Calculated properties

## Br2 Cl1 In1 Mg1 (space group P4/mmm), +3% uniaxial strain along [110]
SevenNet-0 (machine-learned potential) results
lowest zone-center optical phonon frequency (negative if imaginary): -51.53 cm^-1

## Ca6 Ge2 O1 (space group Fm3̄m)
SG4 results
lowest zone-center optical phonon frequency (negative if imaginary): -69.69 cm^-1

## α-TeO₂ (space group P4₁2₁2), -1% biaxial strain in the (110) plane
PBEsol results
lowest zone-center optical phonon frequency (negative if imaginary): 64.50 cm^-1
mean electronic dielectric constant ε∞: 6.169
directionally averaged long-wavelength refractive index: 2.484
measured: unstrained TeO2 (P41212): refractive index = 2.26 (at 633 nm); unstrained TeO2 (alpha, tetragonal paratellurite, P41212): electronic permittivity = 5.38 (single crystal, along c, 300 K, FT-IR reflectance)

## At1 Bi1 S1 (space group P2₁/m), +4.5% uniaxial strain along [100]
rVV10 results
lowest zone-center optical phonon frequency (negative if imaginary): 34.83 cm^-1

## thortveitite-type Sc2Ge2O7 (space group C2/m)
r²SCAN results
remark: doubtful: two programs disagree under PBEsol
lowest zone-center optical phonon frequency (negative if imaginary): 31.76 cm^-1

## ordered Mg₀.₂₅Cd₀.₇₅Te (space group Pmm2), +1.2% shear strain between [001] and [010]
PBEsol results
lowest zone-center optical phonon frequency (negative if imaginary): 32.48 cm^-1

## Zn2SnSiAs4 (space group I-42m), +0.8% biaxial strain in the (001) plane
PET-OMAD-S (machine-learned potential) results
lowest zone-center optical phonon frequency (negative if imaginary): 66.60 cm^-1

## Al2 B1 Ga2 P5 (space group R3m)
GFN1-xTB (tight binding) results
lowest zone-center optical phonon frequency (negative if imaginary): 59.84 cm^-1